Calculated properties

[HSE06+D3] SrLiBO3 (P21/c): formation energy from the elements = -2.83 eV per atom
[PET-MAD (a learned potential that was trained on r²SCAN), at its own relaxed structure and not DFT's] ReSi (P213): formation energy from the elements = -0.28 eV per atom; vs expt.: formation enthalpy -10.2 kcal/mol, or -0.221 eV/atom (cubic)
[HISS] chalcopyrite AlCuS2 (I-42d), r2SCAN-optimized structure: computed band-gap energy = 3.63 eV; vs expt.: band gap 3.5 eV (optical absorption and thermoreflectance)
[RPBE] TiMnO3-I (remark: in its own antiferromagnetic order): net magnetization = 0.00 μ_B/atom
[PBE] orthorhombic Ni4B3: average volume per atom = 8.4 Å³ per atom; vs expt.: volume 8.36 Å³/atom (diffraction)
[HSEsol] Re2O7 (P212121): formation energy from the elements = -1.46 eV per atom; vs expt.: formation enthalpy -1243.5 kJ/mol, or -1.432 eV/atom (298 K)
[HSE06] SrN6 (Fddd): static dielectric constant ε_0 = 6.6; vs expt.: static permittivity 8.3
[r²SCANh] defect chalcopyrite Ga2ZnSe4: average volume per atom = 24.1 Å³ per atom
[r²SCAN+rVV10] hcp Ho (P63/mmc): elastic stiffness constant C33 = 90.4 GPa, elastic stiffness constant C44 = 29.9 GPa, elastic stiffness constant C66 = 29.4 GPa; vs expt.: C33 79.6 GPa (295 K, measured values compiled by Hearmon), C44 25.7 GPa (hcp, single crystal, 300 K)
[BLYP] AlCr2C MAX phase (P63/mmc): isotropic shear modulus = 113 GPa, Young's modulus of a randomly oriented polycrystal = 273 GPa, Poisson's ratio (polycrystalline average) = 0.204, elastic stiffness constant C11 = 302 GPa, elastic stiffness constant C12 = 62.3 GPa, elastic stiffness constant C13 = 86.0 GPa; vs expt.: shear modulus 121 GPa (ceramic), Young's modulus 282 GPa (polycrystal, parallel to compaction direction, sample density 4.94 g/cm3), Poisson's ratio 0.2
[revPBE] AlGdO3 perovskite (Pnma): high-frequency dielectric constant ε_∞ = 4.49
[optB86b-vdW] monoclinic CePO4: spin magnetic moment μ_S on the cerium atom = 0.94 Bohr magnetons
[r²SCAN0] rock-salt KBr: bulk elastic modulus = 16 GPa; vs expt.: bulk modulus 14.7 GPa (ultrasonic)
[r²SCAN+D3] cotunnite-type PbBr2: formation energy from the elements = -1.06 eV per atom; vs expt.: formation enthalpy -278.7 kJ/mol, or -0.9628 eV/atom (orthorhombic, 298 K)
[HSE06+D3] BiTlTe2 (R-3m): computed minimum direct band gap = 0.52 eV
[revPBE] AuCl3 (P21/c) (remark: it relaxed far from the starting structure): formation energy from the elements = -0.31 eV per atom; vs expt.: formation enthalpy -118 kJ/mol (monoclinic, 298.15 K)